First-principles data

| Formula | Symmetry | Case | Method | Remark | Result | observed |
|---|---|---|---|---|---|---|
| InGaAlP3 | P3m1, No. 156 | - | PET-OMAD-S (machine-learned potential) | - | elastic constant C44 31.26 GPa | - |
| Ga2AlAs2Sb | P3m1 | - | PET-OMat-S (machine-learned potential) | - | elastic constant C44 29.74 GPa; Poisson's ratio (Hill average) 0.245; Vickers hardness (empirical estimate) 5.084 GPa; longitudinal speed of sound in a polycrystal 4.601 km/s; transverse speed of sound in a polycrystal 2.674 km/s; elastic Debye temperature 299.1 K | - |
| Th2Al | I4/mcm, No. 140 | - | SevenNet-0 (machine-learned potential) | - | elastic constant C44 16.85 GPa; Poisson's ratio (Hill average) 0.395; longitudinal speed of sound in a polycrystal 3.112 km/s; transverse speed of sound in a polycrystal 1.296 km/s; elastic Debye temperature 143.4 K | - |
| MgCdZn2S4 | P3m1, No. 156 | - | PET-OMAD-S (machine-learned potential) | - | elastic constant C44 19.76 GPa | - |
| Li3In | Fm-3m, No. 225 | on the lattice of Li3Cd | PBEsol | - | elastic constant C44 28.68 GPa; Poisson's ratio (Hill average) 0.253 | - |
| Hf3ZrN4 | I4/mmm, No. 139 | - | PET-OMat-S (machine-learned potential) | - | elastic constant C44 103.4 GPa; Poisson's ratio (Hill average) 0.272; longitudinal speed of sound in a polycrystal 5.978 km/s; transverse speed of sound in a polycrystal 3.345 km/s; elastic Debye temperature 487.3 K | - |
| CsCl-type LaCd | - | - | r2SCAN+rVV10 | - | elastic constant C44 34.42 GPa; Poisson's ratio (Hill average) 0.313 | - |
| TiNiCuGa | P4mm, No. 99 | - | MACE-MPA-0 (machine-learned potential) | - | elastic constant C44 55.50 GPa; Poisson's ratio (Hill average) 0.376 | - |
| TlGaBi2 | P4/mmm, No. 123 | - | PET-MAD-S 1.6 (machine-learned potential) | doubtful: it relaxed to a cell whose proportions differ from the given one's by over 8% | elastic constant C44 10.74 GPa | - |
| Tl4SnS4 | P-43m | - | LDA | - | elastic constant C44 4.92 GPa; Poisson's ratio (Hill average) 0.420; longitudinal speed of sound in a polycrystal 2.610 km/s; transverse speed of sound in a polycrystal 0.971 km/s; elastic Debye temperature 108.7 K | - |
| In2SeS | P-6m2, No. 187 | - | PET-MAD-S 1.6+D3(BJ) (machine-learned potential) | - | elastic constant C44 9.65 GPa | - |
| In2GaPAs2 | P-4m2, No. 115 | - | PET-MAD-S 1.6+D3(BJ) (machine-learned potential) | - | elastic constant C44 42.97 GPa; Poisson's ratio (Hill average) 0.282; Vickers hardness (empirical estimate) 4.883 GPa; longitudinal speed of sound in a polycrystal 4.492 km/s; transverse speed of sound in a polycrystal 2.475 km/s; elastic Debye temperature 280.2 K | - |
| Ge2SSe | R-3m, No. 166 | - | rev-vdW-DF2 | - | elastic constant C44 61.62 GPa; Poisson's ratio (Hill average) 0.198; longitudinal speed of sound in a polycrystal 4.965 km/s; transverse speed of sound in a polycrystal 3.046 km/s; elastic Debye temperature 358.3 K | - |
| wurtzite InSb | P63mc | - | PBEsol | - | elastic constant C44 16.37 GPa; Poisson's ratio (Hill average) 0.297; Vickers hardness (empirical estimate) 3.016 GPa; longitudinal speed of sound in a polycrystal 3.495 km/s; transverse speed of sound in a polycrystal 1.876 km/s; elastic Debye temperature 191.4 K | InSb (F-43m): Poisson's ratio = 0.298 (isotropic average of measured elastic constants), longitudinal speed of sound = 3.8 km/s, transverse speed of sound = 1.91 km/s (293 K), Debye temperature = 202 K; InSb (zincblende, F-43m): Knoop hardness = 223 kgf/mm² (300 K) |
| Fe5Co6Pt2Cu | P4mm, No. 99 | - | PET-OMat-S (machine-learned potential) | - | elastic constant C44 119.6 GPa | - |
| LiCuH2 | P4/mmm, No. 123 | - | PET-MAD-S 1.6 (machine-learned potential) | - | elastic constant C44 66.35 GPa | - |